Computed values

[DFT (r2SCAN)] PtPd intermetallic (Fd-3m, no. 227): calculated density = 16.57 g/cc, ⟨d_NN⟩ = 2.775 angstrom, lattice constant a = 7.849 angstrom
[DFT-PBE] zinc-blende FeN (F-43m), +0.8% uniaxial strain along [110]: cell volume per atom = 9.5 Å^3/atom; vs measured: unstrained FeN (F-43m): volume 9.99 Å³/atom (diffraction)
[DFT (r2SCAN)] Fe2Pt3PdNi2 intermetallic (Pmm2, no. 25) (remark: doubtful: it includes the strain energy of another functional's geometry): E_form = -0.23 eV/atom
[PET-OMat-S (machine-learned potential)] La2Zr2O7 (lanthanum zirconium oxide) (Fd-3m, no. 227), +1% uniaxial strain along [111]: strain energy per atom = 0.963 meV atom⁻¹, uniaxial stress (+ tensile, − compressive) = 2.116 GPa
[DFT-PBEsol] CdMg3SSe3 (R3m): calculated minimum direct band gap = 2.013 eV
[DFT-PBEsol] fluorite-type nickel disilicide: bulk elastic modulus = 159 GPa
[PET-OMat-S (machine-learned potential)] ordered Hf0.6Zr0.4N (R-3m, no. 166), +3% uniaxial strain along [010]: strain energy per atom = 9.760 meV atom⁻¹, uniaxial stress (+ tensile, − compressive) = 8.836 GPa
[DFT-PBEsol] AgCuSnBi intermetallic (P3m1, no. 156): E_form = 0.02 eV/atom
[DFT-PBEsol] Pb6S3Se2Te (P2/m, no. 10), -1% uniaxial strain along [100]: strain energy per atom = 0.504 meV atom⁻¹, uniaxial stress (+ tensile, − compressive) = -0.556 GPa
[DFT-PBE] ordered Na0.25Li0.75H (Pmmm, no. 47), +0.75% biaxial strain in the (100) plane: largest Li–ligand distance in the first coordination shell = 2.205 angstrom, out-of-plane strain ε_⊥ for the (100) orientation = -0.136 %
[PET-MAD-S 1.6 (machine-learned potential)] PtGa4 intermetallic (Ccce, no. 68) (remark: doubtful: it relaxed to a cell whose proportions differ from the given one's by over 8%): E_form = -0.33 eV/atom
[GFN1-xTB (tight binding)] GeC (germanium carbide) (R-3m, no. 166), at 4.5 GPa (remark: doubtful: it relaxed to a cell whose proportions differ from the given one's by over 8%): harmonic mean of the directional hole effective masses = 0.863 m_e
[DFT-PBE] Li2HgSn intermetallic (F-43m, no. 216) (remark: doubtful): DOS near E_F (about ±0.2 eV) = 0.118 states/eV per atom
[DFT-PBEsol] SrMnO3 (C2221) (remark: not the ground state): calculated electronic band gap = 0.47 eV; vs measured: SrMnO3 (4H hexagonal perovskite, P63/mmc): band gap 2.5 eV (film, UV-Vis transmission)
[DFT (r2SCAN)] HfSe2 (hafnium(IV) selenide), two-dimensional crystal: conduction band minimum below the vacuum level = 4.91 eV
[DFT-PBE] magnesium lead fluoride (Mg3PbF8) (Pm-3m, no. 221) (remark: without LO-TO splitting): ω_max(Γ) = 462 cm^-1
[DFT-PBEsol] Si2GeO6 (C222, no. 21), +1.6% biaxial strain in the (001) plane: largest Ge–ligand distance in the first coordination shell = 1.735 angstrom, out-of-plane strain ε_⊥ for the (001) orientation = -2.038 %
[DFT-PBEsol] Lu3NiGa5 (P-62m), +0.5% uniaxial strain along [0001]: DOS near E_F (about ±0.2 eV) = 0.268 states/eV per atom
[mBJ] sinoite (disilicon dinitride oxide), +1.2% biaxial strain in the (010) plane: electron effective mass m* = 0.47 m_e
[PBE0@PBE] vacancy-ordered double perovskite Cs2SnCl6 (Fm-3m): calculated minimum direct band gap = 4.811 eV; vs measured: optical gap 4.39 eV (powder, UV-vis absorption edge)
[SevenNet-l3i5 (machine-learned potential)] Ca6MgTl (R-3m), -1.5% biaxial strain in the (0001) plane: cell volume per atom = 34.0 Å^3/atom
[DFT (LDA)] molybdenum vanadium rhenium sulfide (Mo2VReS8) (Pmm2, no. 25), +1.2% biaxial strain in the (010) plane: DOS near E_F (about ±0.4 eV) = 0.376 states/eV per atom
[PET-OMAD-S (machine-learned potential)] ordered InP0.75Sb0.25 (Amm2, no. 38): cell volume per atom = 27.5 Å^3/atom
[DFT-PBE] δ-CsPbI3 (Pnma) (remark: doubtful: it includes the strain energy of another functional's geometry): ΔE relative to Pm-3m = -34.26 meV atom⁻¹
[DFT (LDA)] Cd7S6Se (R3m): harmonic mean of the directional hole effective masses = 0.287 m_e
[DFT-PBEsol] ordered Ge0.5Si0.5O2 (I-4, no. 82): cell volume per atom = 15.5 Å^3/atom
[PBEsol+U] MnTe (R-3m): cell volume per atom = 24.7 Å^3/atom; vs measured: MnTe (P63/mmc): volume 24.89 Å³/atom (diffraction)
[AM05] cubic GeTe (Fm-3m): calculated minimum direct band gap = 0.182 eV
[MACE-MPA-0 (machine-learned potential)] GeSi7 (P-43m), +2% uniaxial strain along [111]: cell volume per atom = 21.0 Å^3/atom
[DFT-PBE] PbZnSSe (Pmm2): cell volume per atom = 26.5 Å^3/atom
[PBE+D3(BJ)] Nb3VSe4Te4 (P3m1), +3% biaxial strain in the (10-10) plane: magnetic moment = 0.07 Bohr magnetons per atom
[HSE06@PBE] magnesium zinc oxide (Mg2ZnO3) (P-3m1, no. 164), +0.8% uniaxial strain along [1-100]: calculated electronic band gap = 4.96 eV